Calculated properties

| formula | space group | system | measured | method | remark | result |
|---|---|---|---|---|---|---|
| α-SnO | P4/nmm | Sb substituting for Sn, 12.5% Sb | - | r²SCAN+D3(BJ) | - | density of electronic states g(E) within roughly 0.4 eV on either side of the Fermi level 0.104 states/eV per atom |
| rhombohedral BaTiO3 | R3m | K substituting for Ba, under -1% of biaxial strain in the (0001) plane, 1 in 7 | - | GGA-PBE | - | cell parameter a 5.691 Å; cell parameter along the c axis 7.084 Å; avg. dopant–NN distance (12 neighbors) 2.881 Å; atomic volume change ΔΩ/Ω_0 -0.444 % |
| Au1 Cu1 Sn8 | C222, #21 | (100) face, 6.4 Å thick | - | r²SCAN | - | work function 4.20 eV |
| Cu1 Pd3 Sn4 | P-3m1, #164 | (10-10) face, 10.7 Å thick | - | GGA-PBE | - | ⟨d_NN⟩ 2.707 Å; film thickness (nucleus to nucleus) 9.241 Å; minimum interatomic distance 2.644 Å |
| 2H-WSSe | P63mc, #186 | rhenium replacing tungsten (ReW), 1 out of 8 | - | r²SCAN0 | doubtful | net spin magnetisation per cell 0.500 μB; maximum local spin moment 0.264 μB |
| rutile MgF2 | P42/mnm, #136 | - | static permittivity = 5.5 | r²SCAN+D4 | - | low-frequency dielectric constant 5.1 |
| Hf1 N3 Ti2 | C2/c, #15 | - | - | PET-OMat-S (machine-learned potential) | - | lowest optical phonon frequency at Γ (imaginary shown as negative) 102.7 cm^-1 |
| Pd1 Pt1 S2 | - | slab cut parallel to the (100) plane, ~9 Å slab cut parallel to the {101} planes of the tetragonal parent structure | - | HSE06@PBE | - | calculated bandgap energy 0.98 eV |
| C1 Hf3 N2 | P-3m1, #164 | neutral hafnium vacancy (VHf) (next to 3 C and 3 N), 24-atom supercell | - | vdW-DF-cx | - | density of electronic states g(E) within roughly 0.4 eV on either side of the Fermi level 0.162 states/eV per atom |
| Ba1 C1 P2 | R-3m, #166 | (10-10) face, 4.5 Å thick | - | HSE06@PBE | - | calculated smallest valence-to-conduction band gap at the same k-point 1.956 eV |
| TiNbO4 | - | (100) film, about 10 Å thick ({110} on the underlying tetragonal axes), with S for the outermost O | - | GGA-PBE | - | work function 5.27 eV |
| S3 Se3 Sn2 Ti1 | - | 2D slab | - | r²SCAN | doubtful | electron affinity (EA) 5.89 eV |
| Sb4 Se3 Te3 | C2/m, #12 | (010) face, 8.3 Å thick | - | LDA | - | electron affinity (EA) 4.29 eV |
| In1 Sb3 Se3 Te3 | Pm, #6 | 2D slab, layer count 2 | - | PBE+D3(BJ) | - | ⟨d_NN⟩ 2.849 Å; height difference Δz between the highest and lowest atoms 16.76 Å; average spacing between adjacent layers 9.643 Å |
| Al1 Mg1 | R-3m, #166 | germanium replacing aluminum (GeAl), 1 out of 16 | - | GGA-PBEsol | - | density of electronic states g(E) within roughly 0.4 eV on either side of the Fermi level 0.435 states/eV per atom |
| Ag1 Cl4 Li2 Na1 | R3m, #160 | - | - | GGA-PBE | - | directional harmonic mean hole mass ⟨1/m_h*⟩⁻¹ 2.969 m₀ |
| As2 Cd1 S6 Zn1 | C2, #5 | - | - | HSE06 | - | calculated bandgap energy 2.64 eV |
| Ge2 N4 Sn1 | I-42d, #122 | - | - | GLLB-SC | doubtful | directional harmonic mean hole mass ⟨1/m_h*⟩⁻¹ 1.907 m₀ |
| Fe | Fm-3m, #225 | - | - | vdW-DF-cx | doubtful | density of electronic states g(E) within roughly 0.2 eV on either side of the Fermi level 1.615 states/eV per atom; ⟨v_F⟩ 3.745 10⁵ m/s |
| Ge1 Mg1 O3 | C2/m, #12 | (100) face, 10.7 Å thick | - | GGA-PBEsol | - | ⟨d_NN⟩ 1.872 Å; film thickness (nucleus to nucleus) 9.512 Å; minimum interatomic distance 1.760 Å |
| Ga1 K3 P2 | C2/c, #15 | - | - | GGA-PBE | - | ΔE_f -0.39 eV/atom |
| alpha-NaFeO2-type KBiS2 | - | antimony replacing sulfur (SbS), 1 out of 14 | - | GGA-PBE | doubtful: the moment doesn't fit the electron count, so bands are partly filled on this k-mesh | net spin magnetisation per cell 0.500 μB; maximum local spin moment 0.079 μB |
| Te-I | - | (0001) face, 4.0 Å thick | Te (A8, P3121): work function = 4.76 eV (photoelectric) | LDA | - | work function 4.30 eV |
| baddeleyite-type TiO2 | P21/c, #14 | - | volume = 8.68 Å³/atom (diffraction) | MACE-MPA-0+D3(BJ) (machine-learned potential) | - | volume per atom 9.7 Å^3/atom |
| Li1 N3 Si2 | Cmc21, #36 | antimony replacing silicon (SbSi), 1 out of 12 | - | GGA-PBE | - | net spin magnetisation per cell 0.999 μB; maximum local spin moment 0.240 μB |
| NbTiSiGe | Pmmm | Ta substituting for Nb (site 1 of 2), 12.5% Ta | - | GGA-PBE | - | density of electronic states g(E) within roughly 0.4 eV on either side of the Fermi level 0.516 states/eV per atom |
| graphite (C) | P63/mmc | sheet, 5 layers | C (graphene, P63/mmc): work function = 4.6 eV (monolayer) | LDA | - | work function 4.51 eV |
| Au1 Si3 Sr1 | I4mm, #107 | germanium replacing silicon (GeSi) (5-fold site), 1 out of 15 | - | PET-MAD-S 1.6 (machine-learned potential) | - | energy of substitution 0.02 eV |
| Si4 V1 W1 | C2/m, #12 | - | - | GGA-PBE | - | density of electronic states g(E) within roughly 0.2 eV on either side of the Fermi level 0.335 states/eV per atom |
| Br3 Cl3 Cr1 Ti1 | - | 2D slab | - | r²SCAN | - | magnetic moment 0.50 μB/atom |
| 2H-GeC | - | neutral carbon vacancy (VC), Ge-rich limit, 48-atom supercell | - | PET-OMat-S (machine-learned potential) | - | E_f 2.74 eV |
| TaVO4 | Cmmm | (100) surface, 13.1 Å film | - | CHGNet 0.3.0 (machine-learned potential) | - | surface energy γ 0.95 J/m^2 |